First-principles data

* Ga6AsP5 (space group C222), ε_[010] = -0.8%, uniaxial: r2SCAN meta-GGA volume 20.6 Å³ per atom
* Pt4ZrHfTi2La2 (space group C222): AM05 density of states within about 0.2 eV of the Fermi level 0.770 states/eV per atom
* Ta3Nb2CrC6 (space group P3m1): GGA-PBEsol formation energy -0.52 eV per atom
* Cr3GaC2 (space group P63/mmc): HSEsol magnetic moment 1.08 μB per atom
* Al7NiCu2Ru4 (space group C2/m): HSE06 hybrid DFT calculated band gap 0.00 eV
* CuInSn (space group Fmm2): PET-OMAD-S (machine-learned potential) formation energy -0.03 eV per atom
* In5RhSc (space group P4/mmm): HSE06 hybrid DFT formation energy -0.48 eV per atom
* Ni4CoMn3 (space group P4/mmm), (001) biaxial strain, ε = -3%: r2SCAN+SOC magnetic moment 1.35 μB per atom
* Ge2SeTe (space group Pmn21): vdW-DF3-opt1 volume 25.2 Å³ per atom
* BaCaZn2Sn2 (space group Imm2), at 4 GPa: r2SCAN meta-GGA volume 26.3 Å³ per atom
* Ti3HfN2 (space group P4mm), ε_[001] = +0.75%, uniaxial: HSE06 hybrid DFT volume 12.9 Å³ per atom
* Hf2Cu2In2Se5S (space group Pm), ε_[100] = +3%, uniaxial: GGA-PBEsol volume 23.1 Å³ per atom
* V3NiO8 (space group Cm): r2SCAN meta-GGA magnetic moment 0.25 μB per atom
* C14H18Ag2Cl4N2 (space group C2/m): HSE06+D3(BJ) calculated smallest direct gap 1.460 eV
* YLu3O6 (space group R-3): r2SCAN meta-GGA calculated smallest direct gap 4.381 eV
* Co5Hf4Y (space group P4/mmm): DFT-LDA calculated band gap 0.00 eV
* AuNi2Zr5 (space group P-4m2): HSE06 hybrid DFT (remark: doubtful: it includes the strain energy of another functional's geometry) formation energy -0.14 eV per atom
* KB2AsO6 (space group R-3): HSE06 hybrid DFT calculated band gap 5.67 eV
* WMo3O12 (space group Cm), (001) biaxial strain, ε = +2%: HSE06 hybrid DFT calculated smallest direct gap 3.309 eV
* Co2FeHf3 (space group P4/mmm): PET-OMat-S (machine-learned potential) formation energy -0.38 eV per atom
* C4H12I4N2 (space group P-1), external pressure of 3 GPa: PBEsol+D3(BJ) (remark: doubtful) electron effective mass 1.24 electron masses
* AlNaSi (space group P4/nmm), (001) biaxial strain, ε = +1%: PBEsol+D3(BJ) volume 19.9 Å³ per atom; vs experimental value: unstrained AlNaSi (P4/nmm): volume = 21.03 Å³/atom (diffraction)
* InSrB2O6 (space group R-3): r2SCAN meta-GGA density of states within about 0.2 eV of the Fermi level 0.573 states/eV per atom
* B2 MnNi, ε_[001] = +2%, uniaxial: PBEsol+DMFT calculated band gap 0.00 eV; vs experimental value: unstrained MnNi (L1_0, P4/mmm): band gap = 0 eV (a metal, no gap)
* calcium acetylide (CaC2) (space group P-1): WC lowest optical phonon at the zone centre (negative if imaginary) 226.6 cm⁻¹
* RhCrNb2 (space group P4/mmm): PET-OMat-S (machine-learned potential) volume 15.6 Å³ per atom
* Al6Cu2MoNb3 (space group P3m1): DFT-LDA density of states within about 0.4 eV of the Fermi level 0.355 states/eV per atom
* AlFe2Hf (space group Fm-3m), ε_[110] = -2%, uniaxial: GGA-PBEsol density of states within about 0.2 eV of the Fermi level 1.015 states/eV per atom, mean Fermi velocity 2.101 10⁵ m/s, spin polarisation near the Fermi level -69.47 %, largest spin moment on one atom 0.501 μB, energy relative to the unstrained cell 4.377 meV/atom, uniaxial stress, positive in tension -5.373 GPa
* Pt4Se7Te (space group P3m1): N12 density of states within about 0.4 eV of the Fermi level 0.309 states/eV per atom
* ZrSi2 (space group Cmcm), at 15 GPa: r2SCAN meta-GGA volume 15.2 Å³ per atom; vs experimental value: ZrSi2 (Cmcm) at ambient pressure: volume = 16.71 Å³/atom (diffraction)
* AlIn2N2P (space group P3m1): PET-OMAD-S (machine-learned potential) bulk modulus 109 GPa
* digallium pentatelluride (Ga2Te5) (space group Cmc21): PBEsol+D3(BJ) calculated smallest direct gap 0.772 eV; vs experimental value: Ga2Te5 (I4/m): smallest direct gap = 1.36 eV (film, optical absorption corrected for scattering)